First-principles data

Task: estimate the r²SCAN result for RuNi2Y8 (C2/m, monoclinic).
Answer: atomic volume 25.0 Å^3/atom

Q: What does r²SCAN give for RuLaSbO (P4/nmm, tetragonal)?
A: The atomic volume is 20.2 Å^3/atom.

Q: What does r²SCAN give for RuBaN3 (Cmcm, orthorhombic)?
A: The atomic volume is 16.0 Å^3/atom.

Task: estimate the r²SCAN result for In4Pd5Sr2 (Fmmm, orthorhombic).
Answer: atomic volume 22.8 Å^3/atom

Q: What does r²SCAN give for Sc6MnPd5 (Immm)?
A: The atomic volume is 18.2 Å^3/atom.

Task: estimate the r²SCAN result for Au5RhLa8 (I-4, tetragonal).
Answer: atomic volume 28.9 Å^3/atom

Measurements on C10H12Cl2CuN4O2 (P-1) find a volume of 10.40 Å³/atom (123 K, diffraction).
Q: What does r²SCAN+rVV10 give for C10H12Cl2CuN4O2 (P-1)?
A: The atomic volume is 9.8 Å^3/atom.

Q: What does r²SCAN give for Zn5Pd4Ni (P4/mmm, tetragonal)?
A: The atomic volume is 13.5 Å^3/atom.

Q: What does r²SCAN give for Ga3Pd9Sr (C2/m, monoclinic)?
A: The atomic volume is 16.2 Å^3/atom.

Task: estimate the r²SCAN+rVV10 result for UTl2SbTe4 (P2/m, monoclinic).
Answer: atomic volume 34.9 Å^3/atom

Q: What does r²SCAN+rVV10 give for ordered InSb0.5P0.5 (P-4m2, tetragonal)?
A: The atomic volume is 29.8 Å^3/atom.

Q: What does r²SCAN give for Al5Mg (P-6m2, hexagonal)?
A: The atomic volume is 16.9 Å^3/atom.

Q: What does r²SCAN+U give for Cs2CrH4F10 (P21/c)?
A: The atomic volume is 14.6 Å^3/atom.

Q: What does r²SCAN give for Na2CaOsO6 (P21/c)?
A: The atomic volume is 12.6 Å^3/atom.

Task: estimate the r²SCAN+U+rVV10 result for Mn5CdCl12 (C2/m, monoclinic).
Answer: atomic volume 23.2 Å^3/atom

Task: estimate the r²SCAN result for PtAsP (P21/c, monoclinic).
Answer: atomic volume 17.3 Å^3/atom

Task: estimate the r²SCAN+U result for Mn3Fr4F10 (I4/mmm, tetragonal).
Answer: atomic volume 18.5 Å^3/atom

Task: estimate the r²SCAN+rVV10 result for Cs3GaSe3 (P21/c).
Answer: atomic volume 37.0 Å^3/atom

Q: What does r²SCAN give for ZnSeO4 (I-4, tetragonal)?
A: The atomic volume is 16.7 Å^3/atom.

Task: estimate the r²SCAN result for Pt4Ca2Si3As (P-4m2, tetragonal).
Answer: atomic volume 17.9 Å^3/atom

Q: What does r²SCAN give for BaPdInSn (R3m)?
A: The atomic volume is 29.5 Å^3/atom.

Q: What does r²SCAN give for LaRh2B2 (I4/mmm)?
A: The atomic volume is 15.3 Å^3/atom.

Q: What does r²SCAN+rVV10 give for Rb2CsAsS4 (I-42m, tetragonal)?
A: The atomic volume is 35.3 Å^3/atom.

Q: What does r²SCAN give for Ni5CuSe8 (F-43m, cubic)?
A: The atomic volume is 18.0 Å^3/atom.

Task: estimate the r²SCAN result for CoYGe3 (Cmmm, orthorhombic).
Answer: atomic volume 17.9 Å^3/atom

Measurements on Re3MgLa5O16 (P-1) find a volume of 12.86 Å³/atom (diffraction).
Q: What does r²SCAN give for Re3MgLa5O16 (P-1, triclinic)?
A: The atomic volume is 12.9 Å^3/atom.

Q: What does r²SCAN give for Ta4GeC2P (P-6m2, hexagonal)?
A: The atomic volume is 13.8 Å^3/atom.

Q: What does r²SCAN give for BiAu3Ca (Cmcm, orthorhombic)?
A: The atomic volume is 23.4 Å^3/atom.

Q: What does r²SCAN give for ordered MnTe0.75Se0.25 (P-6m2, hexagonal)?
A: The atomic volume is 23.3 Å^3/atom.

Measurements on CaTeO3 (P-1) find a volume of 16.44 Å³/atom (250 K, diffraction).
Q: What does r²SCAN+rVV10 give for delta-CaTeO3?
A: The atomic volume is 16.8 Å^3/atom.

In the lab, Ta6S (P-1) shows a volume of 17.26 Å³/atom (diffraction).
Q: What does r²SCAN give for Ta6S (P-1)?
A: The atomic volume is 17.5 Å^3/atom.

Q: What does r²SCAN+U give for FeCu3BiY2Sr3O12 (Amm2, orthorhombic)?
A: The atomic volume is 13.0 Å^3/atom.